Computed values

formula  space group  case  method  remark  result  expt.
tetragonal Se5V2  I4/mmm, #139  -  RPBE  -  DOS within ~0.2 eV of EF 0.738 states/eV per atom  -
Sc3AlGaN5  Imm2  +1.5% biaxial strain in the (010) plane  r²SCAN  -  softest optical mode frequency at q = 0 (negative if unstable) 93.72 cm-1; mean electronic dielectric constant ε∞ 8.050; directionally averaged long-wavelength refractive index 2.837  -
Sc2In2AlN5  C2/m  +1.5% uniaxial strain along [010]  r²SCAN  -  cell volume per atom 11.5 Å³ per atom  -
hexagonal AlBNP  P-6m2, #187  [11-20] axis strained uniaxially by -3%  PBE+D3(BJ)  -  strain-induced change in total energy 15.89 meV/atom; uniaxial stress σ (positive in tension) -12.14 GPa  -
monoclinic AlN6Sc2Y3  Cm, #8  -  PET-MAD-S 1.6 (machine-learned potential)  without LO-TO splitting  highest phonon wavenumber at q = 0 (without LO–TO splitting) 650 cm-1  -
rhombohedral ordered Sn0.3Si0.7  R3m, #160  -2% (0001) biaxial strain  PET-OMAD-S (machine-learned potential)  -  cell volume per atom 23.3 Å³ per atom  -
Ge2SiN4  Cc  -3% biaxial strain in the (010) plane  PBEsol  -  electron effective mass m* 0.32 m0  -
ordered Sn0.5Ge0.5Te  -  2D sheet  LDA  doubtful  electron affinity (EA) 3.46 eV  -
chalcopyrite MgN2Si  -  [001] axis strained uniaxially by -1%  PBEsol  -  hole effective mass (harmonic mean over directions) 1.404 m0; strain-induced change in total energy 0.250 meV/atom; uniaxial stress σ (positive in tension) -0.737 GPa  -
SnSi5C6  Pm  -  PET-MAD-S 1.6 (machine-learned potential)  -  softest optical mode frequency at q = 0 (negative if unstable) 138.8 cm-1  -
tetragonal KLaO6Zr2  I-42m, #121  -2.4% (001) biaxial strain  r²SCAN  -  out-of-plane strain normal to (001) 1.761 %  -
trigonal As2In6P3Sb  P31m, #157  +1% (0001) biaxial strain  PBEsol0  -  theoretical band gap 0.42 eV  -
hexagonal O4SiTi  P63mc, #186  lattice fixed to that of SnSiO4  AM05  -  electron effective mass m* 2.98 m0  -
hexagonal C3Mo2W  P-6m2, #187  external pressure of 9 GPa  PET-OMAD-S (machine-learned potential)  -  cell volume per atom 10.0 Å³ per atom  -
Ge2PtS3Se3  -  2D sheet  HSE06@PBE  doubtful  electron affinity (EA) 4.83 eV  -
hexagonal AsF5  P63/mmc, #194  -  PET-MAD-S 1.6+D3(BJ) (machine-learned potential)  -  cell volume per atom 13.9 Å³ per atom  volume = 15.42 Å³/atom (diffraction)
rhombohedral BInPSb  R3m, #160  -  PBEsol  -  elastic stiffness constant C13 36.46 GPa; elastic stiffness constant C33 183.6 GPa; elastic stiffness constant C44 36.84 GPa; Poisson's ratio (Voigt–Reuss–Hill average) 0.249; hardness (Vickers, empirical estimate) 6.983 GPa; speed of sound (longitudinal, polycrystalline) 5.082 km/s  -
ZrSi3C2Ge2  P3m1  -  rev-vdW-DF2  -  crystal density 4.706 g/cm3; average distance from each atom to its closest neighbor 2.118 Å; lattice parameter along the a axis 3.216 Å; unit cell dimension c 13.59 Å; average distance from the Zr site to its first coordination shell 2.255 Å  -
Te-I  -  +0.75% (11-20) biaxial strain  PBE+D3(BJ)  -  cell volume per atom 32.2 Å³ per atom  unstrained Te (P3121): volume = 33.94 Å³/atom (diffraction)
trigonal ordered Mg0.5Zn0.5S0.5Se0.5  P3m1, #156  -  HSE06@PBE  -  theoretical band gap 3.15 eV  -
monoclinic ordered Sc0.75In0.25N  C2/m, #12  external pressure of 6 GPa  SevenNet-l3i5 (machine-learned potential)  -  cell volume per atom 11.6 Å³ per atom  -
KAuS  Cmcm  -2.4% uniaxial strain along [001]  PBEsol  -  lattice parameter along the a axis 6.275 Å; unit cell dimension c 6.401 Å; crystal density 5.593 g/cm3; average distance from each atom to its closest neighbor 2.604 Å; distance from potassium to the closest atom in its first coordination shell 3.201 Å  KAuS (Cmcm): a = 6.304, b = 7.85, c = 6.52 Å (diffraction, on the paper's own axes)
orthorhombic AlCuNi  Pmmm, #47  -  EAM (force field)  -  cell volume per atom 15.8 Å³ per atom  -
2H-CSi  -  -  PET-OMat-S (machine-learned potential)  -  formation energy -0.26 eV per atom  CSi (phase not stated): formation enthalpy = -65.3 kJ/mol (298 K)